NiCu in Pm-3m | r2SCAN | atomic volume: 10.9 A^3/atom
Ta2Si3C4Ge in R3m, at 6 GPa | HISS | atomic volume: 13.0 A^3/atom
NiSi in Pmmn, +1.5% shear strain between [010] and [100] | PBEsol (remark: without LO-TO splitting) | maximum zone-center phonon frequency (no LO-TO splitting): 417 cm^-1 [experiment: NiSi (Pnma): highest zone-centre phonon 398 cm⁻¹ (film, Raman scattering at room temperature)]
Sr2YAgSe4 in P2/m | vdW-DF-cx | calculated energy band gap: 0.68 eV
La2CdCuSi2 in P-6m2 | r2SCAN (remark: doubtful) | ρab (phonon-limited, 300 K): 150.5 micro-ohm cm | ρph(300 K) along c: 553.7 micro-ohm cm | e-ph coupling constant: 1.041 | electron mean free path at room temperature: 1.212 nm
A15 Mo | PBEsol | mean density of states in a window of roughly ±0.2 eV centred on EF: 0.571 states/eV per atom | G_VRH: 104.0 GPa | Young's modulus (Voigt–Reuss–Hill average): 277.1 GPa | elastic stiffness c11: 517.1 GPa | elastic stiffness c12: 153.3 GPa | elastic stiffness c44: 70.24 GPa [experiment: Mo (Im-3m): shear modulus 117 GPa (297 K); Mo (bcc, Im-3m): Young's modulus 329 GPa]
Y2InO in R-3m | LDA | mean density of states in a window of roughly ±0.2 eV centred on EF: 0.370 states/eV per atom | Fermi-surface average of vF: 4.831 10⁵ m/s
Sc2GeSe in R-3m, +2.25% shear strain between [0001] and [1-100] | HISS | calculated energy band gap: 0.00 eV
Ni2In3 in P-3m1, -1.6% uniaxial strain along [11-20] | r2SCAN+rVV10 | mean density of states in a window of roughly ±0.2 eV centred on EF: 0.305 states/eV per atom | energy relative to the unstrained structure: 1.814 meV/atom | σ (uniaxial, tension positive): -2.115 GPa
Nb2Mo2CN3 in P3m1 | PBEsol | E_form: -0.78 eV/atom
SrMg2In3Pd2 in Cm | r2SCAN | E_form: -0.57 eV/atom
Ba8Ni3Pt in R-3m | SevenNet-0 (machine-learned potential) | E_form: -0.14 eV/atom